{"formula": "hexagonal Sr2Zn2GeSn", "sg": "P-6m2, no. 187", "xc": "PET-OMat-S (machine-learned potential)", "bulk modulus K [GPa]": 39}
{"formula": "monoclinic TiCr5", "sg": "C2/m, no. 12", "xc": "HSE06", "bulk modulus K [GPa]": 250}
{"formula": "Ti2IrSi2", "sg": "Immm", "xc": "PBEsol", "bulk modulus K [GPa]": 191}
{"formula": "triclinic Sc2AsPSe8", "sg": "P1, no. 1", "xc": "PET-MAD-S 1.6+D3(BJ) (machine-learned potential)", "bulk modulus K [GPa]": 32}
{"formula": "trigonal KAgPbF6", "sg": "P312, no. 149", "xc": "SevenNet-0 (machine-learned potential)", "bulk modulus K [GPa]": 25}
{"formula": "In6N2P3As", "sg": "P3m1", "xc": "HSE06", "bulk modulus K [GPa]": 78}
{"formula": "orthorhombic ZrGeO4", "sg": "Cmmm, no. 65", "xc": "PBEsol", "bulk modulus K [GPa]": 218, "measured": "ZrGeO4 (I41/a): bulk modulus = 238 GPa (high-pressure angle-dispersive powder X-ray diffraction)"}
{"formula": "WNi2Au", "sg": "P4/mmm", "xc": "PBEsol", "bulk modulus K [GPa]": 231}
{"formula": "trigonal HgMnSeTe", "sg": "P3m1, no. 156", "xc": "PET-OMat-S (machine-learned potential)", "remark": "not the ground state", "bulk modulus K [GPa]": 39}
{"formula": "orthorhombic TaNbAs2O10", "sg": "Amm2, no. 38", "xc": "SevenNet-0 (machine-learned potential)", "bulk modulus K [GPa]": 87}
{"formula": "trigonal NiRhAl2", "sg": "P3m1, no. 156", "xc": "HSE06", "bulk modulus K [GPa]": 142}
{"formula": "tetragonal BaRuAs", "sg": "P4/nmm, no. 129", "xc": "HSE06", "bulk modulus K [GPa]": 34}
{"formula": "tetragonal Sc4AsS3", "sg": "I4/mmm, no. 139", "xc": "PET-OMAD-S (machine-learned potential)", "bulk modulus K [GPa]": 103}
{"formula": "monoclinic ZnInGe3", "sg": "Cm, no. 8", "xc": "PBEsol", "bulk modulus K [GPa]": 64}
{"formula": "orthorhombic Zn3CdO4", "sg": "Pmmm, no. 47", "xc": "MACE-MPA-0 (machine-learned potential)", "bulk modulus K [GPa]": 157}
{"formula": "tetragonal Y2ZnGeN4", "sg": "I-4, no. 82", "xc": "LDA", "bulk modulus K [GPa]": 144}